Simulation summary

With HSE06, we obtain for RhCu2Al (I4/mmm) a density of states within about 0.2 eV of the Fermi level of 0.346 states/eV per atom and a mean Fermi velocity of 8.102 10⁵ m/s.

Calculations on rhombohedral In<sub>4</sub>GaAs<sub>5</sub> (R3m) with PBEsol (remark: without LO-TO splitting) yield a highest zone-center phonon frequency of 245 cm⁻¹. In experiments on In0.8Ga0.2As (alloy, F-43m), the highest zone-centre phonon is 250 cm⁻¹ (far-infrared reflectivity).

With r2SCAN, we obtain for trigonal BaIrSiO<sub>6</sub> (P312) (remark: without LO-TO splitting) a highest zone-center phonon frequency of 750 cm⁻¹.

With r2SCAN, we obtain for tetragonal TiMoCu (P4/nmm) a volume of 14.5 Å³ per atom.

Calculations on tetragonal LiAgGa<sub>2</sub>Se<sub>4</sub> (I-4) with r2SCAN yield a lattice constant a of 5.949 Å, a lattice constant c of 10.90 Å, a density of 4.908 g/cm³ and a mean distance to the nearest neighbour of 2.463 Å.

Calculations on monoclinic Ga<sub>2</sub>AlP<sub>2</sub>As (Cm) (+0.8% [100] uniaxial strain) with PBEsol (remark: without LO-TO splitting) yield a highest zone-center phonon frequency of 428 cm⁻¹.

With GAM, we obtain for rhombohedral InGa<sub>3</sub>AlSb<sub>5</sub> (R3m) (-2% (0001) biaxial strain) a volume of 31.7 Å³ per atom.

Calculations on tetragonal CuAuCdSiTe<sub>4</sub> (I-4) with r2SCAN yield a volume of 29.4 Å³ per atom.

Calculations on defect chalcopyrite HgAl<sub>2</sub>Te<sub>4</sub> with PBEsol yield an elastic Debye temperature of 182.2 K.

Calculations on Ag2HgSnSe2Te2 (Fmm2) with LDA yield a density of states within about 0.2 eV of the Fermi level of 0.114 states/eV per atom.

Calculations on γ-TiAl (P4/mmm) with PBEsol yield a resistivity at 300 K of 19.2 μΩ cm. Measurements on TiAl (phase not stated) find a resistivity of 48.5 μΩ cm (fused sample).

With PET-OMat-S (machine-learned potential), we obtain for tetragonal LiMgAgTe<sub>2</sub> (I-4m2) (remark: without LO-TO splitting) a highest zone-center phonon frequency of 255 cm⁻¹.

With HSE06, we obtain for AgInTe2 (P-4m2) (remark: doubtful: it includes the strain energy of another functional's geometry) an energy relative to the I-42d structure of 10.47 meV/atom.

With PBEsol, we obtain for CsCl-type YZn (under 2 GPa) an elastic constant C44 of 50.63 GPa, a Poisson's ratio (Hill average) of 0.290, a longitudinal speed of sound in a polycrystal of 4.494 km/s, a transverse speed of sound in a polycrystal of 2.446 km/s and an elastic Debye temperature of 293.6 K. As measured, YZn (Pm-3m) has a Debye temperature of 307 K (from the elastic constants, on a single crystal). As measured, YZn (Pm-3m) at ambient pressure has a C44 of 47.3 GPa (single crystal, single-crystal measurement).

Calculations on monoclinic W<sub>3</sub>S<sub>5</sub>Te (Cm) with HSE06+D3(BJ) yield a volume of 17.9 Å³ per atom.

With PBEsol, we obtain for SrCuNiZn2 (Cmcm) a density of states within about 0.2 eV of the Fermi level of 0.509 states/eV per atom, a shear modulus (Hill average) of 24.00 GPa, a Young's modulus (Hill average) of 64.95 GPa, a Poisson's ratio (Hill average) of 0.353, a longitudinal speed of sound in a polycrystal of 4.052 km/s and a transverse speed of sound in a polycrystal of 1.931 km/s.

With r2SCAN, we obtain for MgCdSn2Sb4 (I-4) a volume of 34.9 Å³ per atom.

With optB86b-vdW, we obtain for Mg2Al2S3Te2 (P-3m1) (-1.6% biaxial strain in the (0001) plane) a volume of 23.4 Å³ per atom.

With r2SCAN+rVV10, we obtain for HfZrPtSe6 (P3m1) a computed band gap of 0.29 eV.

Calculations on tetragonal BeAg2PbTe4 (I-42m) with PET-OMAD-S (machine-learned potential) yield a lowest optical phonon at the zone centre (negative if imaginary) of 21.67 cm⁻¹.

With SevenNet-0 (machine-learned potential), we obtain for tetragonal Pt<sub>6</sub>Zn<sub>2</sub>N (P4/mmm) (remark: doubtful: it relaxed to a cell whose proportions differ from the given one's by over 8%) a bulk modulus of 280 GPa.

Calculations on rhombohedral La<sub>6</sub>MoO<sub>12</sub> (R-3) (under 4 GPa) with r2SCAN yield a static dielectric constant of 25.9.

With SCAN, we obtain for monoclinic iron(II) pyrophosphate (C2/m) a largest spin moment on one atom of 3.692 μB.

With r2SCAN-L, we obtain for Ag3SF2 (C2/m) a volume of 16.1 Å³ per atom.